Calculated properties

Q: What does PBEsol, harmonic give for orthorhombic NiPa (Cmcm)?
A: The lowest non-acoustic phonon frequency at Γ using the PBEsol functional (negative values denote imaginary modes) is 80 cm⁻¹, the PBEsol maximum zone-center phonon frequency without the nonanalytic term is 237 cm⁻¹, the lowest phonon frequency at cell-doubling q-points (PBEsol, negative if imaginary) is 29 cm⁻¹, the largest imaginary phonon frequency from PBEsol (shown as negative, 0 if none) is 0 cm⁻¹, the ω$_{max}$ (PBEsol phonons) is 246 cm⁻¹ and the PBEsol mean phonon frequency ⟨ω⟩ is 125 cm⁻¹.

Task: estimate the HSE06 result for KPd2S3 (R-3m).
Answer: calculated E$_g$ (direct) 1.79 eV

Q: What does r2SCAN give for orthorhombic CsMoO$_6$As (Fddd)?
A: The net spin moment is 0.00 Bohr magnetons per atom.

Q: What does HSE06 give for Li3BN2 (P42/mnm)?
A: The ε(0) is 16.5.

Task: estimate the r2SCAN+rVV10, averaged at 300 K result for AgIn2SbBr6 (Fm-3m).
Answer: average effective mass of holes 0.38 m0

Task: estimate the Boltzmann equation in PET-MAD, on a structure that the potential relaxed and DFT didn't result for ilmenite-type ZnTiO3 (R-3) (temperature: 300, grain: 20).
Answer: average lattice thermal conductivity at room temperature from the Boltzmann transport equation with a machine-learned potential 5.90 W/(m K), MLIP-BTE lattice thermal conductivity κ$_L$ in the best-conducting direction at room temperature 6.07 W/(m K), phonon thermal conductivity κ$_{ph}$ in the direction where it is lowest, from the Boltzmann equation with an ML potential at room temperature 5.58 W/(m K), lattice thermal conductivity anisotropy ratio κ$_{max}$/κ$_{min}$ at room temperature (BTE, machine-learned potential) 1.09, average isotopically pure lattice thermal conductivity at room temperature (BTE, machine-learning potential) 5.96 W/(m K) and MLIP-predicted mean relative line width of the phonon modes at room temperature from the Peierls-Boltzmann equation 3.3 %

Task: estimate the r2SCAN result for rhombohedral TaSn$_2$AlO$_6$ (R3) (temperature: 300, carriers: holes, doping: 19).
Answer: hole drift mobility along the second-best axis at room temperature from AMSET 43 cm² V⁻¹ s⁻¹, POP share of the total hole scattering rate at room temperature (pure crystal) 92 %, Fröhlich scattering rate for holes in the pristine material at room temperature 47.5 per ps, hole mobility at p = 10¹⁹ cm⁻³ and 300 K (AMSET) 48 cm² V⁻¹ s⁻¹, AMSET electrical conductivity at room temperature for a hole concentration of 10¹⁹ cm⁻³ 77 S/cm and deformation potential constant for holes 1.4 eV

Q: What does HSE06 give for orthorhombic BeGeN$_2$ (Pmc2$_1$)?
A: The calculated E$_g$ (direct) is 4.81 eV.
Experimentally, it has a band gap of 4.9 eV (powder, diffuse reflectance).

Q: What does rev-vdW-DF2 give for trigonal RhLuCl$_6$ (P312)?
A: The mass density is 4.07 g cm⁻³ and the formation energy with respect to competing phases is 27 meV atom⁻¹.

Q: What does HSE06 give for monoclinic ZnN$_2$H$_4$Te (P2$_1$)?
A: The calculated E$_g$ (direct) is 3.37 eV.

Q: What does HSE06 give for Au2BrCl (Pmma)?
A: The calculated E$_g$ is 2.54 eV.

Task: estimate the PBE result for Mn3B4 (Immm).
Answer: net spin moment 0.30 Bohr magnetons per atom